Zr3Ti3N [P1], at 1.5 GPa | r²SCAN | volume: 18 Å³/atom
MoMnSr2O6 [I4/m, #87] | PBEsol (remark: doubtful) | volume: 12 Å³/atom [expt.: MoMnSr2O6 (P21/c): volume = 12.81 Å³/atom (diffraction)]
In5AlN5As [P-6m2, #187] | r²SCAN+D3(BJ) | volume: 17 Å³/atom
PbMo3Nb3Ge [R3, #146], uniaxial strain ε = +1% along [0001] | PBEsol | volume: 17 Å³/atom
In2Zr [I41/amd, #141] | PBEsol | volume: 22 Å³/atom
MoB [I41/amd], at 2 GPa | r²SCAN | volume: 10 Å³/atom [expt.: MoB (I41/amd) at ambient pressure: volume = 10.23 Å³/atom (diffraction)]
NbFeNi [Pma2] | PBEsol | volume: 12 Å³/atom
BaCo2As2 [I4/mmm] | LDA | volume: 18 Å³/atom
Fe2Zr2Ta3 [C2/m, #12], +1.2% biaxial strain parallel to (001) | PBEsol | volume: 17 Å³/atom
Cu2LiNa2FrP2 [C2/m, #12], at a pressure of 4 GPa | r²SCAN | volume: 21 Å³/atom
MoAs (molybdenum monoarsenide) [Cmcm, #63] | HSE06 | volume: 15 Å³/atom
AuPdSc2 [P4/mmm, #123] | PBEsol | volume: 18 Å³/atom
Au4NbCa3 [P4/mmm, #123] | r²SCAN | volume: 22 Å³/atom
V2B [I4/mcm, #140] | LDA | volume: 10 Å³/atom
CaSrO2 [R-3m, #166], +2% biaxial strain parallel to (0001) | r²SCAN | volume: 16 Å³/atom
C13H6Se12 [P-1, #2] | rVV10 | volume: 17 Å³/atom